Calculated properties

Cu<sub>2</sub>Au<sub>4</sub>Ge (copper gold germanide) in Cmmm, #65 was studied in r²SCAN, where its volume per atom equals 16.5 Å^3/atom.

AuNi4Tb in F-43m was studied in r²SCAN, where its volume per atom equals 13.8 Å^3/atom.

Experiment gives C3H7NO7Zn (P212121) a volume of 10.19 Å³/atom (293 K, diffraction). Within r2SCAN+rVV10, C3H7NO7Zn in P212121 is found to have a volume per atom of 9.8 Å^3/atom.

Within r²SCAN, Ba3(SeO3)2Br2 in C2/c is found to have a volume per atom of 22.3 Å^3/atom.

Within r²SCAN, intermetallic La<sub>3</sub>Au<sub>2</sub>Sn<sub>2</sub> in C2/m, #12 is found to have a volume per atom of 29.2 Å^3/atom.

Ca<sub>2</sub>Ag<sub>2</sub>Si (calcium silver silicide) in C2/c, #15 was studied in r²SCAN, where its volume per atom equals 22.4 Å^3/atom.

Na2LaHgF8 in P-1 was studied in r²SCAN, where its volume per atom equals 14.4 Å^3/atom.

Li2CaMnCl8 in P-1 was studied in r2SCAN+U+rVV10, where its volume per atom equals 22.8 Å^3/atom.

UGa2Cl6 in P2_1/c was studied in r2SCAN+U, where its volume per atom equals 31.3 Å^3/atom.

Within r²SCAN, Fe<sub>13</sub>Ge<sub>3</sub> (iron germanide) in Pm-3m, #221 is found to have a volume per atom of 12.0 Å^3/atom.

Within r²SCAN, intermetallic MnFeIrGa in F-43m, #216 is found to have a volume per atom of 13.3 Å^3/atom.

Within r²SCAN, Y<sub>4</sub>Ir<sub>13</sub>Si<sub>9</sub> (yttrium iridium silicide) in Pmmn, #59 is found to have a volume per atom of 15.7 Å^3/atom.

Within r²SCAN, intermetallic Sc<sub>3</sub>HfPt<sub>2</sub> in Pmc2<sub>1</sub>, #26 is found to have a volume per atom of 20.2 Å^3/atom.

intermetallic In<sub>2</sub>Ga<sub>9</sub>Al in P4/mmm, #123 was studied in r²SCAN, where its volume per atom equals 19.5 Å^3/atom.

intermetallic La<sub>2</sub>PtCu<sub>4</sub>Ga<sub>3</sub> in P-4m2, #115 was studied in r²SCAN, where its volume per atom equals 18.3 Å^3/atom.

Within r²SCAN, intermetallic SrCa<sub>3</sub>Sn<sub>12</sub> in P4/mmm, #123 is found to have a volume per atom of 27.1 Å^3/atom.

Cs<sub>3</sub>BaMg<sub>2</sub>Br<sub>9</sub> (cesium barium magnesium bromide) in P-3m1, #164 was studied in r2SCAN+rVV10, where its volume per atom equals 35.4 Å^3/atom.

Mn<sub>3</sub>Sr<sub>5</sub>O<sub>12</sub>F in P6<sub>3</sub>/m, #176 was studied in r2SCAN+U, where its volume per atom equals 15.1 Å^3/atom.

Zr3IrCu2Al3 in P-62m was studied in r²SCAN, where its volume per atom equals 16.9 Å^3/atom.

intermetallic V<sub>2</sub>Ni<sub>5</sub>Ir in Pbam, #55 was studied in r²SCAN, where its volume per atom equals 11.5 Å^3/atom.

Pd5Pt6Zn in Immm was studied in r²SCAN, where its volume per atom equals 14.9 Å^3/atom.

Ce<sub>3</sub>AlS<sub>6</sub> (cerium aluminum sulfide) in Cmc2<sub>1</sub>, #36 was studied in r²SCAN, where its volume per atom equals 25.4 Å^3/atom.

Na<sub>2</sub>CeYS<sub>4</sub> (sodium cerium yttrium sulfide) in P2/m, #10 was studied in r²SCAN, where its volume per atom equals 23.8 Å^3/atom.

Within r²SCAN, intermetallic Zr<sub>3</sub>TiCu<sub>2</sub> in P4mm, #99 is found to have a volume per atom of 18.2 Å^3/atom.

C<sub>10</sub>H<sub>12</sub>CdN<sub>10</sub>O<sub>4</sub>S<sub>2</sub> in P2<sub>1</sub>/c, #14 was studied in r2SCAN+rVV10, where its volume per atom equals 11.1 Å^3/atom.

Within r2SCAN+rVV10, SrCa<sub>2</sub>Br<sub>6</sub> (strontium calcium bromide) in C2/m, #12 is found to have a volume per atom of 33.6 Å^3/atom.

In experiments on Zn(HSeO3)2·2H2O (P21/c), the volume is 10.73 Å³/atom (diffraction). Within r2SCAN+rVV10, Zn(HSeO3)2·2H2O in P21/c is found to have a volume per atom of 10.2 Å^3/atom.

Ca<sub>3</sub>Pd<sub>3</sub>Ge (calcium palladium germanide) in Cmcm, #63 was studied in r²SCAN, where its volume per atom equals 22.1 Å^3/atom.

Li3AuGa2 in I41/amd was studied in r²SCAN, where its volume per atom equals 14.7 Å^3/atom.

Within r²SCAN, Sr<sub>2</sub>ErReO<sub>6</sub> (strontium erbium rhenium oxide) in Fm-3m, #225 is found to have a volume per atom of 13.9 Å^3/atom.

Within r²SCAN, intermetallic Cr<sub>2</sub>RuRh in Cm, #8 is found to have a volume per atom of 13.5 Å^3/atom.

Within r²SCAN, Zr<sub>2</sub>RuSi<sub>2</sub> (zirconium ruthenium silicide) in C2/m, #12 is found to have a volume per atom of 16.9 Å^3/atom.